First-principles data

MoOF4 (I4)
functional: r2SCAN+rVV10
formation energy: -2.63 eV per atom
observed: MoOF4 (P21/c): formation enthalpy -2.384 eV/atom

LuCu4Ag (F-43m), (111) surface
functional: DFT (r2SCAN)
remark: on the Lu side of (111), C next to Lu, H to Cu
r²SCAN co-adsorption energy of adjacent CH4 fragments: 0.19 eV

CuSeO4 (P-1)
functional: r2SCANh
mean atomic volume: 12.1 Å3/atom

Mg3B14C6N8 (P-3)
functional: r2SCANh
computed Eg (direct): 2.65 eV
D_calc: 2.32 g/cm³
formation energy with respect to competing phases: 107 meV atom⁻¹

Cu2GeTeS2 (Imm2)
functional: hybrid DFT (HSE06)
formation energy: -0.35 eV per atom

CdAlBS4 (I-4), (101) facet
functional: r2SCAN+rVV10
remark: may be polar
surface formation energy: 0.71 J/m2

Pd6CuTe (C2/m)
functional: DFT (r2SCAN)
net magnetization: 0.00 μB/atom

Y6HfTcSi8O28 (P1)
functional: DFT (r2SCAN)
D_calc: 4.38 g/cm³
formation energy with respect to competing phases: 84 meV atom⁻¹
E_coh: 6.78 eV per atom

Ba3AlO4F (I4/mcm)
functional: r2SCAN+rVV10
computed E_gap: 4.47 eV

AgCuSb2S4 (C2/c)
functional: r2SCAN+D4
degree of elongation of the equilibrium particle shape: 1.29
ECS flatness: 1.04
percentage of total facet area from the dominant form in the equilibrium morphology: 25 %
average surface energy of the equilibrium crystal shape: 0.40 J/m2
formation energy of a 5 nm nanoparticle: -0.193 eV per atom
equilibrium crystal shape (ECS) sphericity Ψ: 0.92

Ta5C4N (I4/m)
functional: the RPA on formation and cohesion (on r2SCAN's orbitals)
RPA formation energy: -0.80 eV per atom
cohesive energy E_coh from ACFDT-RPA: 8.15 eV per atom

MgTi2O4 (Cmcm)
functional: DFT (PBEsol)
formation energy: -2.91 eV per atom

VP2O7 (P-1), (110) facet
functional: DFT (r2SCAN)
ionisation energy: 8.13 eV

Ca2C3 (C2/m), (010) facet
functional: r2SCAN+rVV10
ionisation energy: 3.25 eV

NiTl3 (P4_2/mnm)
functional: DFT (r2SCAN)
D_calc: 11.76 g/cm³
formation energy with respect to competing phases: 180 meV atom⁻¹
E_coh: 2.55 eV per atom
density of states at the Fermi level: 0.43 per eV per atom

Ni2Rh3Hg2Zn3Al (I4mm)
functional: DFT (r2SCAN)
formation energy: -0.37 eV per atom

Y4As2Te3 (P-3m1)
functional: r2SCAN+rVV10
mean atomic volume: 29.7 Å3/atom

Mg14CdPb (P-3m1)
functional: DFT (r2SCAN)
bulk modulus B: 41 GPa

Hf2OsAl3 (P6_3/mmc)
functional: DFT (r2SCAN)
spin polarization of the current (negative for minority spin): 4 %
minimum plasma frequency over all directions: 2.18 eV
plasma frequency maximized over polarization directions: 4.25 eV
ρ0λ: 20.7 10⁻¹⁶ Ω m²
ρλ along the best axis: 11.7 10⁻¹⁶ Ω m²
ρλ along the worst axis: 33.9 10⁻¹⁶ Ω m²

NbNi6Al (P6_3/mmc)
functional: DFT (r2SCAN)
D_calc: 8.55 g/cm³
formation energy with respect to competing phases: 8 meV atom⁻¹
E_coh: 5.11 eV per atom
density of states at the Fermi level: 0.18 per eV per atom

InCl (P4/nmm)
functional: hybrid DFT (HSE06)
computed E_gap: 2.15 eV

Pt3Sn (P-6m2)
functional: DFT (r2SCAN)
formation energy: -0.34 eV per atom
observed: Pt3Sn (Pm-3m): formation enthalpy -200 kJ/mol (give or take 0.022, at 298 K, by direct calorimetry)

Sb2O3(SO4)2 (R32)
functional: r2SCAN+rVV10
net magnetization: 0.00 μB/atom

TeSeO4 (Pca2_1)
functional: r2SCAN+rVV10
mean atomic volume: 14.7 Å3/atom
observed: TeSeO4 (P1): volume 15.14 Å³/atom (diffraction)

Ti2Al5Si (P-4m2)
functional: DFT (r2SCAN)
net magnetization: 0.00 μB/atom

Sr4AlTi3O12 (Im-3m)
functional: DFT (r2SCAN)
D_calc: 5.06 g/cm³
formation energy with respect to competing phases: 25 meV atom⁻¹
E_coh: 6.25 eV per atom
density of states at the Fermi level: 0.29 per eV per atom

Ba2La3ZnS4 (I4/mmm)
functional: DFT (r2SCAN)
mean atomic volume: 29.3 Å3/atom

TaOI3 (C2/m)
functional: r2SCAN+rVV10
mean atomic volume: 31.0 Å3/atom

AlSi2C2N (P6_3mc)
functional: DFT (r2SCAN)
formation energy: -0.71 eV per atom

InSbS4 (P2/m)
functional: hybrid DFT (HSE06)
computed E_gap: 1.12 eV

AlTiO3 (R-3)
functional: DFT (r2SCAN)
largest site-resolved magnetic moment: 0.64 μB
magnetisation μ0M: 0.00 T
min(E_non-FM) − EFM: -6 meV per magnetic atom

Ta16CuGe4C8Se8 (R3m)
functional: DFT (r2SCAN)
bulk modulus B: 111 GPa